compound  symmetry  system  method  remark  calculated band gap [eV]  experiment
tetragonal AgCdCuSiTe4  #82  (001)-plane biaxial strain: -0.8%  HSE  -  1.19  -
triclinic C12H16Cl2AuN4O2  #2  (001)-plane biaxial strain: -1.6%  r²SCAN  -  0.00  -
rhombohedral Au2BiCl6Tl  #148  -  DD-r2SCANH  -  3.97  -
monoclinic HfK2Li2S4  #12  +1.12% shear, axes [010] and [001]  r2SCAN+rVV10+SOC  -  1.85  -
AgTlMnTe2  F222  at 1.5 GPa  HSE  -  1.43  -
rhombohedral Pb3Se3Sn2Te2  #166  -  mBEEF  -  0.31  -
AgBiCl6Cs2 double perovskite  #225  (001)-plane biaxial strain: -0.75%  DSH  -  3.98  unstrained AgBiCl6Cs2 (elpasolite (double perovskite), Fm-3m): band gap 2.77 eV (powder, indirect)
Cu2CdSnTe4  I-42m  +2% uniaxial strain along [110]  HSE  -  0.61  -
monoclinic ordered SnSe0.5Te0.5  #8  uniaxially strained by -1% along [100]  r²SCAN  -  0.55  -
monoclinic C24H16  #4  at p = 8 GPa  HISS  -  0.70  C24H16 (P21): optical gap 2.21 eV (film, UV-vis absorption onset)
wurtzite-derived BeN2Si  -  (001)-plane biaxial strain: +1.5%, cell clamped out of plane  HSE  -  6.55  -
cubic CaCoH6Na  #216  -  vdW-DF-C09  -  1.81  -
monoclinic SSeSn2Te2  #5  C2 configuration, 100% heteroatomic pairs  r²SCAN  -  0.70  -
monoclinic Ag2AsInS4  #5  -  mBEEF  doubtful: the cells may differ in a second way, such as a distortion that only some of them made, so their differences needn't come from the stated change  1.40  -
triclinic Cl7InSe  #1  at p = 1 GPa  HSE06+D3  -  4.24  -
tetragonal HfIn2Rh4Si  #123  (001)-plane biaxial strain: -2%  HSEsol  -  0.00  -
trigonal MoSe4Ta2Te2  #156  (0001)-plane biaxial strain: +3%  PBEsol+DMFT  -  0.00  -
La3Au2Si4  C2/m  -  GGA-PBEsol  -  0.00  -
C5H5ClIAs  P21/m  at 2 GPa  DD-RSH-CAM  -  3.95  -
Sn3SeTe2  P-3m1  -  HSE  -  0.00  -
KHCl2  R-3m  on the lattice of KHBr2  HSE  -  6.25  -
tetragonal AsCa2Cs2Sb  #99  -  GGA-PBEsol  -  1.63  -
orthorhombic CoCuPtTi  #47  at p = 6 GPa  r²SCAN  -  0.00  -
monoclinic O6V2Zn  #5  -  HSE  -  4.08  optical gap 2.09 eV (from a Tauc plot for an indirect gap, at an unstated temperature, by diffuse reflectance, on a powder)